Calculated properties

Within HSEsol, Mg5Cd24SnSe30 (space group P1) is found to have a computed band gap E<sub>g</sub> of 0.93 eV. Sc<sub>5</sub>Pt<sub>9</sub>ZnSn<sub>4</sub> (space group I-4) was studied in DFT (r2SCAN), where its computed band gap E<sub>g</sub> equals 0.00 eV. AlWO3(OH)3 (space group P63) was studied in hybrid DFT (HSE06), where its computed band gap E<sub>g</sub> equals 5.33 eV. ZrW<sub>2</sub>O<sub>8</sub> (space group P2<sub>1</sub>3) was studied in G0W0 with spin-orbit coupling, where its computed band gap E<sub>g</sub> equals 5.98 eV. Experiment gives ZrW2O8 (P213) a band gap of 4.0 eV (powder). Within hybrid DFT (HSE06), GaAlS3 (space group R3m) is found to have a computed band gap E<sub>g</sub> of 3.27 eV. K<sub>2</sub>LiYH<sub>6</sub> (space group Fm-3m) was studied in hybrid DFT (HSE06), where its computed band gap E<sub>g</sub> equals 3.54 eV. Within r2SCAN+rVV10, SnGeF<sub>4</sub> (space group P2<sub>1</sub>) is found to have a computed band gap E<sub>g</sub> of 4.01 eV. Rb3SbTe4 (space group I-43m) was studied in r2SCAN+rVV10, where its computed band gap E<sub>g</sub> equals 0.76 eV. Within hybrid DFT (HSE06), LiInO2 (space group Pmm2) is found to have a computed band gap E<sub>g</sub> of 2.92 eV. Experimentally, LiInO2 (tetragonal, I41/amd) has a band gap of 4.0 eV (powder, UV-vis diffuse reflectance). Cs<sub>2</sub>PbTe<sub>2</sub> (space group Ibam) was studied in hybrid DFT (HSE06), where its computed band gap E<sub>g</sub> equals 2.14 eV. Within DFT (r2SCAN), Ru<sub>9</sub>Zn<sub>7</sub>Sb<sub>8</sub> (space group Fm-3m) is found to have a computed band gap E<sub>g</sub> of 0.00 eV. Within hybrid DFT (HSE06), Ho<sub>3</sub>BiS<sub>6</sub> (space group Ia-3) (remark: 4f levels left out) is found to have a computed band gap E<sub>g</sub> of 2.56 eV. Within DFT (r2SCAN), LuNiAs (space group F-43m) is found to have a computed band gap E<sub>g</sub> of 0.54 eV. Within hybrid DFT (HSE06), Bi<sub>12</sub>AuTa<sub>3</sub>O<sub>28</sub> (space group P1) is found to have a computed band gap E<sub>g</sub> of 1.86 eV. Pt10As3Te17 (space group P-1) (no spin) was studied in DFT (r2SCAN), where its computed band gap E<sub>g</sub> equals 0.00 eV. Within DFT (r2SCAN), W9TlAs2 (space group P4/mmm) is found to have a computed band gap E<sub>g</sub> of 0.00 eV. Au<sub>3</sub>InO<sub>6</sub> (space group C2/m) was studied in hybrid DFT (HSE06), where its computed band gap E<sub>g</sub> equals 1.57 eV. Li<sub>4</sub>BiNb<sub>3</sub>O<sub>12</sub> (space group R3) was studied in hybrid DFT (HSE06), where its computed band gap E<sub>g</sub> equals 3.44 eV. Within hybrid DFT (HSE06), GdHf<sub>16</sub>V(CN<sub>2</sub>)<sub>9</sub>N<sub>18</sub> (space group P3) is found to have a computed band gap E<sub>g</sub> of 2.67 eV. FrSbS<sub>3</sub> (space group P2<sub>1</sub>) was studied in hybrid DFT (HSE06), where its computed band gap E<sub>g</sub> equals 2.73 eV. Li<sub>3</sub>Cd<sub>2</sub>SbO<sub>6</sub> (space group Fddd) was studied in DD-r2SCANH with spin-orbit coupling, where its computed band gap E<sub>g</sub> equals 4.09 eV. Zr<sub>7</sub>Sn<sub>16</sub>TcO<sub>48</sub> (space group P-31m) was studied in hybrid DFT (HSE06), where its computed band gap E<sub>g</sub> equals 3.50 eV. Within HSE06+D3, TlIn2O3(OH)3 (space group Pnma) is found to have a computed band gap E<sub>g</sub> of 2.88 eV. Within hybrid DFT (HSE06), CuInMo3I8 (space group P-1) is found to have a computed band gap E<sub>g</sub> of 2.00 eV.